Computed values

compound  symmetry  functional  result  measured
Ti6MnP2  #189  r²SCAN  plasma frequency 2.59 eV; rms Fermi velocity 2.73 ×10⁵ m/s; resistivity times mean free path 21.7 ×10⁻¹⁶ Ω m²; lowest plasma frequency 1.87 eV; highest plasma frequency 3.62 eV; resistivity times mean free path along best axis 11.5 ×10⁻¹⁶ Ω m²  -
La2CuAu4Al3  #115  r²SCAN  calculated band gap 0.00 eV  -
Cd2MnS3  #8  r²SCAN  nearest neighbours (Mn–S) 2.42 Å; nearest neighbours (Cd–S) 2.52 Å  -
Cs2NaRuOF5  #107  r2SCAN shifted to the HSE06 gap  refractive index at 589 nm (across c) 1.61; refractive index at 589 nm (along c) 1.77  -
Pr2Cu2O5  #55  r2SCAN+U  net moment without 4f moments 0.00 μB per formula unit  -
TaNbCAs  #186  r²SCAN  electrons per atom (filled shells, Ta 5d) 3.9; band centre from the Fermi level (filled shells, Ta 5d) -4.13 eV; electrons per atom (filled shells, Nb 4d) 4.1; band centre from the Fermi level (filled shells, Nb 4d) -3.85 eV; electrons per atom (filled shells, C 2p) 3.3; band centre from the Fermi level (filled shells, C 2p) -5.04 eV  -
Sr2SnGeTe4  #10  r2SCAN+rVV10  electron density of states mass 0.35 m_e; effective density of conduction states at 300 K 5.2e+18 per cm³; distance to the next conduction band 0.27 eV; hole mass 0.97 m_e; hole density of states mass 1.0 m_e; effective density of valence states at 300 K 2.5e+19 per cm³  -
TaNb2Mo5  #139  r²SCAN  mean Bader basin volume (Ta) 15.3 Å³; mean Bader basin volume (Nb) 14.8 Å³; mean Bader basin volume (Mo) 17.2 Å³  -
Ba2Au6SnSi  #166  r²SCAN  states at Fermi level with spin-orbit coupling 0.37 per eV per atom  -
NaPbErCl6  #163  r2SCAN+rVV10  formation energy -2.15 eV per atom  -
Na3PaF8  #221  r²SCAN  volume 13.3 Å³ per atom  Na3PaF8 (I4/mmm): volume 13.79 Å³/atom (diffraction)
FeTiWO6  #102  r2SCAN+U  electrons per atom (filled shells, O 2p) 4.9; band centre from the valence band top (filled shells, O 2p) -4.08 eV  -
VO2F  #9  r2SCAN shifted to the HSE06 gap  refractive index at long wavelengths 2.23; electronic permittivity 4.98; refractive index at 589 nm 2.38; birefringence at long wavelengths 0.111; birefringence at 589 nm 0.226; Abbe number 9.5  -
Ca4RhZn  C2/c  r²SCAN  reflectance (450 nm) 53 %; reflectance (550 nm) 60 %; reflectance (633 nm) 65 %; reflectance (650 nm) 65 %  -
K2ReF7  #15  r2SCAN shifted to the HSE06 gap  refractive index at 589 nm (along a) 1.51; refractive index at 589 nm (along b) 1.55; refractive index at 589 nm (perpendicular to the ab plane) 1.55  -
Ca2Pd(PO4)2  #12  r2SCAN shifted to the HSE06 gap  refractive index at long wavelengths 1.73; electronic permittivity 3.00; refractive index at 589 nm 1.76; birefringence at long wavelengths 0.108; birefringence at 589 nm 0.124; Abbe number 39  -
KTl2MnCl6  #2  r2SCAN+U+rVV10  mean Bader charge (K) 0.86 e; mean Bader charge (Tl) 0.77 e; mean Bader charge (Mn) 1.62 e; mean Bader charge (Cl) -0.67 e  -
RuAsSe  #14  r2SCAN shifted to the HSE06 gap  calculated onset above band gap 0.42 eV; onset of direct absorption at 10 per μm 1.79 eV; direct absorption at 589 nm 23 per μm; efficiency of an ideal solar cell 0.5 μm thick by direct absorption 20.6 %  -
Ba6YCu3O11  #8  r²SCAN  bulk modulus 83 GPa  -
BaLa2Te3  #71  r2SCAN+rVV10  states at the Fermi level 0.52 per eV per atom  -
Li2SbAsS4  #74  HSE06  calculated least direct gap 2.06 eV; calculated band gap with spin-orbit coupling 1.63 eV; calculated least direct gap with spin-orbit coupling 2.02 eV  -
Ag2MgMn2O6  R-3  r2SCAN+U  electron effective mass 1.80 electron masses  -
RbCr(C2O4)2·2H2O  #12  r2SCAN+U  bulk over shear modulus 1.90; longitudinal sound speed 3.92 km/s; transverse sound speed 2.18 km/s; mean sound speed 2.42 km/s; Debye temperature 313 K; minimum lattice thermal conductivity 0.87 W/(m K)  -
Fr5O6At  #12  r2SCAN+rVV10 shifted to the HSE06 gap  refractive index at 589 nm (along a) 1.96; refractive index at 589 nm (along b) 1.99; refractive index at 589 nm (perpendicular to the ab plane) 2.00  -